DFT results

1. ScRhGaAl4 in P4/mmm: hybrid DFT (HSE06) calculated energy gap 0.00 eV
2. ordered Mg0.25Hg0.125Zn0.625Se in P3m1: DD-RSH-CAM calculated energy gap 2.04 eV
3. AgAu2Cu2 in C2/m: optB88-vdW calculated energy gap 0.00 eV
4. Sb4AlN5 in R3m, on the lattice of In4AlN5: SCAN+rVV10 calculated energy gap 0.00 eV
5. AlGa2NO7 in Cm: M06-SX calculated energy gap 4.83 eV
6. ordered Ga0.25Al0.75P0.75Sb0.25 in Cm, -2% uniaxial strain along [010]: HISS calculated energy gap 1.24 eV
7. Nb11Ru in Immm: hybrid DFT (HSE06) calculated energy gap 0.00 eV
8. Ti3Mo2Pt in P4/mmm, at 4 GPa: DFT (r2SCAN) calculated energy gap 0.00 eV
9. Ca3WO6 in C2/m, +1.5% uniaxial strain along [100]: DFT (r2SCAN) calculated energy gap 3.53 eV; vs measured: unstrained Ca3WO6 (P21/c): band gap = 3.6 eV (powder, diffuse reflectance)
10. Al4NP2As in Cm: DFT (PBEsol) calculated energy gap 0.19 eV
11. wurtzite InN, +3.6% shear strain between [1-100] and [11-20]: revM06 calculated energy gap 2.18 eV; vs measured: unstrained InN (P63mc): band gap = 0.7 eV (approximate)
12. Cd4ZnSe2Te3 in R3m: HSE03 calculated energy gap 0.79 eV
13. chalcopyrite LiInSe2 in I-42d: GW (G₀W₀@r2SCAN) calculated energy gap 3.01 eV; vs measured: LiInSe2 (orthorhombic, Pna21): band gap = 2.86 eV (direct)
14. ordered InAl0.5Ga0.5BP3 in P1: DFT (LDA) calculated energy gap 0.50 eV
15. Cd2I3Cl3 in C2, +1% biaxial strain in the (001) plane: sX-LDA calculated energy gap 2.94 eV
16. GaSnSe in C2/m: optB86b-vdW calculated energy gap 0.00 eV
17. TiSnPtS6 in P3m1, on the lattice of HfSnPtS6: LC-ωPBE calculated energy gap 5.47 eV
18. Bi2O2Te in I4/mmm, +1% uniaxial strain along [001]: WC calculated energy gap 0.00 eV
19. W3Ru in Pm-3n, on the lattice of Ta3Ru: HSE12s calculated energy gap 0.00 eV
20. Cs2SnCl5I in I4mm, on the lattice of Cs2GeCl5I: DD-r2SCANH calculated energy gap 4.03 eV
21. MgHgS2 in R-3m, +0.5% biaxial strain in the (0001) plane: DFT (r2SCAN) calculated energy gap 1.97 eV
22. SnGeSi in P-3m1, +3% biaxial strain in the (0001) plane: hybrid DFT (HSE06) calculated energy gap 0.00 eV
23. TaNb5 in Cmmm, on the lattice of TaMo5: DFT (LDA) calculated energy gap 0.00 eV
24. TiPd2Cd in P4/mmm: HISS calculated energy gap 0.00 eV